DFT results

Q: What does PBEsol give for cubic Ni₂AuSi [#225]?
A: The softest optical mode frequency at q = 0 (negative if unstable) is 170.0 cm-1.

Task: estimate the PET-OMAD-S (machine-learned potential) result for AgTaO3 [R-3c].
Answer: mean atomic volume 12.0 A^3/atom
Measurements on AgTaO3 (R3c) find a volume of 12.10 Å³/atom (diffraction).

Task: estimate the PBE result for rhombohedral GaInN₂ [#166] (+3% axial strain along [0001] at fixed cross-section).
Answer: calculated smallest valence-to-conduction band gap at the same k-point 0.516 eV
Measurements on In0.5Ga0.5N (alloy, wurtzite, P63mc) find a band gap of 1.75 eV (film, 295 K, optical absorption).

Task: estimate the LDA result for tetragonal Ga₂InP₃ [#119].
Answer: directionally averaged hole effective mass (harmonic mean) 0.181 mₑ

Task: estimate the TPSS result for rock-salt strontium monotelluride.
Answer: mean atomic volume 37.9 A^3/atom

Task: estimate the PBEsol result for rhombohedral Ca₂PI [#166] ((11-20) biaxial strain, ε = -0.8%) (remark: without LO-TO splitting).
Answer: highest optical phonon frequency at Γ 261 cm-1

Q: What does LDA give for clausthalite (lead(II) selenide) (remark: without LO-TO splitting)?
A: The highest optical phonon frequency at Γ is 41 cm-1.
Experiment gives it a zone-centre TO phonon of 44 cm⁻¹ (300 K).

Q: What does LDA give for rock-salt calcium monotelluride (pressure: 1.5 GPa)?
A: The directionally averaged hole effective mass (harmonic mean) is 0.277 mₑ.

Task: estimate the PBE result for L12 YPt3 [Pm-3m] (remark: doubtful).
Answer: DOS within ~0.2 eV of EF 0.728 states/eV per atom

Task: estimate the r2SCAN result for tetragonal NbTi₂CN₂ [#107] (fixed Ti₂VCN₂ cell).
Answer: product of resistivity and electron mean free path along the c direction 16.92 10⁻¹⁶ Ω m²

Task: estimate the HSE06@PBE result for rhombohedral AlGaN₂ [#166] (under uniaxial strain of +0.8% in the [0001] direction).
Answer: calculated smallest valence-to-conduction band gap at the same k-point 4.155 eV

Q: What does PET-MAD-S 1.6 (machine-learned potential) give for indium(III) phosphide ((001) biaxial strain, ε = +0.75%)?
A: The E_strain is 0.695 meV/atom and the mean in-plane stress (negative in compression) is 0.580 GPa.

Task: estimate the r2SCAN result for tetragonal ZrHfC₂ [#123] (superlattice period 1 + 1).
Answer: mean atomic volume 12.8 A^3/atom

Q: What does WC give for cubic FeTi [#221] (fixed TiRu cell)?
A: The magnetic moment is 0.00 μB per atom.

Q: What does PBEsol give for zinc-blende ZnSe [F-43m] (at 1 GPa)?
A: The mean atomic volume is 22.0 A^3/atom.
In the lab, ZnSe (F-43m) at ambient pressure shows a volume of 22.76 Å³/atom (diffraction).

Task: estimate the PET-MAD-S 1.6 (machine-learned potential) result for tetragonal InScN₂ [#123] (shear strain of +3.6% between the [001] and [110] directions).
Answer: E_strain 6.617 meV/atom and shear stress τ 4.883 GPa

Task: estimate the PBEsol result for Co2ZrSi2 [I4/mmm] (at 15 GPa).
Answer: elastic stiffness c33 441.0 GPa, elastic stiffness c44 151.0 GPa, ν_VRH 0.273, longitudinal sound velocity vl (polycrystalline) 7.949 km/s, transverse elastic wave velocity in the polycrystal 4.444 km/s and Debye temperature from elastic constants 637.7 K

Q: What does LDA give for 3R-calcium digermanide [#166]?
A: The formation energy from the elements is -0.56 eV/atom.

Q: What does PBEsol give for tetragonal NbZrC₂ [#123] (superlattice period 1 + 1)?
A: The DOS within ~0.4 eV of EF is 0.307 states/eV per atom, the unscreened plasma energy averaged over polarisation directions is 5.912 eV, the intraband plasma energy for polarisation parallel to the basal plane is 5.745 eV, the c-axis Drude plasma frequency is 6.231 eV, the direction-averaged ρλ is 10.17 10⁻¹⁶ Ω m² and the ρλ perpendicular to the c-axis is 10.62 10⁻¹⁶ Ω m².

Task: estimate the SCAN result for CdZnS2 [P-4m2] (+1.2% biaxial strain in the (001) plane).
Answer: E_strain 1.209 meV/atom and mean in-plane stress (negative in compression) 0.814 GPa

Task: estimate the LDA result for rock-salt strontium sulphide [#225].
Answer: directionally averaged hole effective mass (harmonic mean) 0.491 mₑ

Q: What does PET-MAD-S 1.6 (machine-learned potential) give for trigonal MoWBSi [#156] (remark: without LO-TO splitting)?
A: The highest optical phonon frequency at Γ is 684 cm-1.

Q: What does PBEsol give for trigonal AlInP₂ [#156] (ε_biax = +1.6% in the (0001) plane, all other strains zero)?
A: The calculated smallest valence-to-conduction band gap at the same k-point is 1.425 eV.
When In0.5Al0.5P (zincblende random alloy, F-43m) is measured, the smallest direct gap is 2.6 eV (film, low-temperature optical absorption).

Q: What does PBEsol give for orthorhombic Al₄Sr [#69]?
A: The mean atomic volume is 21.8 A^3/atom.